Eu2SeTe (space group P4/mmm) by MACE-MPA-0 (machine-learned potential) -> bulk modulus 41 GPa
Mg2Cd4Se3Te3 (space group P3m1) by MACE-MPA-0+D3(BJ) (machine-learned potential) -> wavenumber of the lowest-lying optical phonon at the Brillouin zone centre (negative if imaginary) 18.75 cm^-1
ordered SnS0.25Se0.75 (space group No. 25) by DFT (LDA) -> theoretical energy gap 0.20 eV [measured: SnS0.25Se0.75 (alloy, Pnma): band gap 0.99 eV (77 K)]
YSc2InN4 (space group I-4m2), +2% biaxial strain in the (001) plane, other dimensions held by DFT (LDA) -> theoretical energy gap 0.61 eV
NbRuCoAl (space group P4mm), -2.4% biaxial strain in the (001) plane, other dimensions held by SevenNet-0 (machine-learned potential) (remark: doubtful: it relaxed to a cell whose proportions differ from the given one's by over 8%) -> wavenumber of the lowest-lying optical phonon at the Brillouin zone centre (negative if imaginary) 109.7 cm^-1
Nb2F (space group No. 69) by DFT-PBEsol (remark: without LO-TO splitting) -> highest phonon wavenumber at q = 0 (without LO–TO splitting) 447 cm^-1
YAl3Ga2N6 (space group No. 156), -2.4% biaxial strain in the (0001) plane by PET-OMat-S (machine-learned potential) -> cell volume per atom 9.5 Å³/atom
GeSi2O6 (space group No. 5) by rVV10 -> theoretical minimum direct band gap 4.362 eV
rhombohedral barium titanate, +3% shear strain between [0001] and [11-20] by DFT-PBE -> mean nearest-neighbour distance 2.052 angstrom, shortest Ti–neighbor distance in the first coordination shell 1.849 angstrom, distance from titanium to the furthest atom in its first coordination sphere 1.908 angstrom
Al2O3 (space group R3m), +2.4% uniaxial strain along [0001] by GLLB-SC -> m_e* 0.41 m0
Cu2FeSnSe4 (space group Fmm2), -2.4% biaxial strain in the (100) plane by PW91 -> density of states within about 0.4 eV of the Fermi energy 0.409 states/eV per atom, maximum atom-resolved spin moment 2.979 μ_B
Ga2Pb (space group No. 164), on the lattice of Al2Pb by PBEsol+D3(BJ) -> density of states within about 0.2 eV of the Fermi energy 0.435 states/eV per atom, average band velocity magnitude at E_F 13.45 10⁵ m/s
WMo3 (space group P2/m), +2.4% uniaxial strain along [001], other dimensions held by EAM (force field) -> total energy per atom referenced to zero strain 12.71 meV/atom, applied uniaxial stress (σ > 0 for tension) 10.50 GPa
Cu3Sn2Sb2 (space group Cm) by DFT-PBEsol -> cell volume per atom 19.7 Å³/atom
InBi (indium bismuthide) (space group No. 221) by DFT-PBEsol -> mass density 9.611 g/cc, mean nearest-neighbour distance 3.312 angstrom, unit-cell edge length a 3.825 angstrom, shortest Bi–X distance (X any atom) 3.312 angstrom
Ni4TiSiO8 (space group No. 216) by DFT-PBEsol -> m_e* 1.74 m0
CuPt-ordered In0.5Ga0.5Sb, +1.5% biaxial strain in the (0001) plane by WC -> cell volume per atom 32.9 Å³/atom
HgZnSiSe4 (space group I-4) by DFT-PBE -> wavenumber of the lowest-lying optical phonon at the Brillouin zone centre (negative if imaginary) 44.00 cm^-1
YAlN2 (space group No. 156) by DFT-PBE -> reciprocal of the direction-averaged inverse hole effective mass 1.779 m0, modulus of rigidity (Hill average) 41.87 GPa, Hill-averaged Young's modulus 113.6 GPa, elastic stiffness c11 197.6 GPa, elastic stiffness c12 83.25 GPa
In2YAl3N6 (space group No. 8) by SevenNet-0 (machine-learned potential) -> formation enthalpy -0.86 eV atom⁻¹
CuInF4 (space group No. 166) by vdW-DF-cx -> cell volume per atom 12.6 Å³/atom
HfCrN2 (space group No. 174), on the lattice of HfMoN2 by WC (remark: doubtful) -> theoretical energy gap 0.00 eV
Sn3GePb3 (space group Cm) by PET-OMAD-S (machine-learned potential) -> modulus of rigidity (Hill average) 13.63 GPa, Hill-averaged Young's modulus 36.29 GPa, Poisson's ratio (Voigt–Reuss–Hill average) 0.331, longitudinal wave velocity of the polycrystalline aggregate 2.774 km s⁻¹, aggregate shear-wave velocity V_S 1.395 km s⁻¹, Debye temperature from elastic constants 141.6 K
Mg3CdS3Se (space group No. 38) by DFT-PBE -> wavenumber of the lowest-lying optical phonon at the Brillouin zone centre (negative if imaginary) 50.08 cm^-1